tetragonal TiPbO3 (P4mm, #99) by r²SCAN (remark: doubtful: it relaxed to a cell whose proportions differ from the given one's by over 8%) => volume per atom 13.0 Å3/atom; vs experiment: volume 12.63 Å³/atom (diffraction)
Pd3In3Sn2 (R3m) by PET-MAD-S 1.6 (machine-learned potential) => volume per atom 21.6 Å3/atom